Computed values

AgIn₃Ga₂S₄Se₄ (P-4) by DD-PBE0 -> calculated energy gap 1.36 eV
Ru₂Al₃ (I4/mmm) by r²SCAN+SOC -> atomic volume 13.5 Å³/atom
α-As₂Te₃, -4.5% uniaxial deformation along [001] by rVV10 (remark: without LO-TO splitting) -> highest optical phonon frequency at Γ 181 cm^-1 [experiment: unstrained As2Te3 (alpha, monoclinic, C2/m): highest zone-centre phonon 200 cm⁻¹ (powder, 300 K, Raman spectroscopy)]
Ni₂SiO₄ spinel by LDA+U -> calculated energy gap 2.94 eV
BaCaSe₂ (R-3m) by DFT (r2SCAN) (remark: without LO-TO splitting) -> highest optical phonon frequency at Γ 207 cm^-1
In₄NPAs₂ (I-4) by SG4 -> atomic volume 23.6 Å³/atom
TiGa₃N₄ (Pm-3m) by PET-OMAD-S (machine-learned potential) -> enthalpy of formation -0.51 eV atom⁻¹
KH₂N (P2₁/m) by optB88-vdW -> enthalpy of formation -0.44 eV atom⁻¹ [experiment: formation enthalpy -118 kJ/mol (298 K)]
Sr2OIBr (Ima2), +1.5% biaxial strain in the (100) plane, other dimensions held by r²SCAN+SOC -> strain energy E_s 2.064 meV atom⁻¹, mean biaxial stress (tension positive) 0.687 GPa
Ni₃Pb (P6₃/mmc) by DFT (r2SCAN) -> min. optical phonon freq. at Γ (imag. as negative) 80.53 cm^-1
BaCuGe₃ (I4mm) by DFT (PBEsol) -> density of electronic states g(E) within roughly 0.4 eV on either side of the Fermi level 0.247 states/eV per atom, highest Γ-point phonon frequency of the simulation cell 206.2 cm^-1
Pb₅SSeTe₃ (R3m) by DFT (r2SCAN) -> atomic volume 41.8 Å³/atom
LiMgPdSn-type MnCoNiAl by WC -> atomic volume 11.6 Å³/atom
SnPtSe₄ (Imma) by LAK -> calculated minimum vertical band gap 0.933 eV
Ti₂Sn (Cmmm) by WC -> density of electronic states g(E) within roughly 0.2 eV on either side of the Fermi level 1.107 states/eV per atom
wurtzite BAs, -4.5% uniaxial deformation along [0001] by hybrid DFT (HSE06) -> calculated minimum vertical band gap 2.487 eV [experiment: unstrained BAs (zinc blende, F-43m): smallest direct gap 4.12 eV (300 K, spectroscopic ellipsometry)]
NaAcSbH (P-6m2), +1% uniaxial deformation along [0001] by hybrid DFT (HSE06) -> min. optical phonon freq. at Γ (imag. as negative) 65.33 cm^-1
In4N2PAs (Pm), +6.75% shear strain between [010] and [001] by PET-OMAD-S (machine-learned potential) -> strain energy E_s 8.959 meV atom⁻¹, stress in shear 1.978 GPa
YScIn₂N₄ (P4/mmm), (001) biaxial strain, ε = +1.2% by rSCAN -> strain energy E_s 3.737 meV atom⁻¹, mean biaxial stress (tension positive) 3.882 GPa
Cu₇Ge (Fm-3m) by hybrid DFT (HSE06) -> Poisson's ratio from the Hill-averaged bulk and shear moduli 0.315, polycrystalline longitudinal sound velocity 4.787 km s⁻¹, transverse wave speed c_T in a polycrystalline solid 2.487 km s⁻¹, Debye temperature from elastic constants 358.8 K
2H-GaP by WC -> calculated energy gap 1.27 eV [experiment: GaP (wurtzite, P63mc): band gap 2.13 eV (nanostructure, 4 K)]
CsRbAuCl (R3m) by DFT (r2SCAN) -> ε_s 5.7
La2AgAuIn2Ga4 (C2), -1.6% biaxial strain in the (001) plane by DFT (r2SCAN) -> lattice parameter a 6.135 Å, b-axis lattice constant 11.16 Å, lattice constant c 6.357 Å, mass density 8.325 g/cm^3, ⟨d_NN⟩ 2.699 Å, smallest first-neighbour distance of gold 2.471 Å
V₆WSn (Pm-3) by hybrid DFT (HSE06) (remark: without LO-TO splitting) -> highest optical phonon frequency at Γ 292 cm^-1
Sn2GeSe3 (P3m1), -0.8% biaxial strain in the (11-20) plane by MACE-MPA-0 (machine-learned potential) -> atomic volume 25.6 Å³/atom
AgInRuH₆ (P312) by SevenNet-0+D3(BJ) (machine-learned potential) -> enthalpy of formation 0.01 eV atom⁻¹
AlB2-type MgB₂, -1.5% uniaxial deformation along [11-20] by TPSS -> density of electronic states g(E) within roughly 0.2 eV on either side of the Fermi level 0.228 states/eV per atom, mean magnitude of the group velocity on the Fermi surface 8.340 10⁵ m/s
RhPd2In3 (P4/mmm) by rVV10 -> enthalpy of formation -0.40 eV atom⁻¹
Sr₂SbH (P4/nmm), using the Ca₂SbH cell parameters by hybrid DFT (HSE06) -> calculated energy gap 1.26 eV
TaWMo₂ (Cmmm) by DFT (PBEsol) -> bulk modulus K 272 GPa
Hg₂Zn₃S₄Se (R3m) by Stillinger-Weber (force field) -> min. optical phonon freq. at Γ (imag. as negative) 37.38 cm^-1
Sc₃TiN₄ (Cmmm) by MACE-MPA-0 (machine-learned potential) -> G_VRH 167.8 GPa, VRH Young's modulus 401.1 GPa, Poisson's ratio from the Hill-averaged bulk and shear moduli 0.195, polycrystalline longitudinal sound velocity 9.880 km s⁻¹, transverse wave speed c_T in a polycrystalline solid 6.080 km s⁻¹, Debye temperature from elastic constants 900.4 K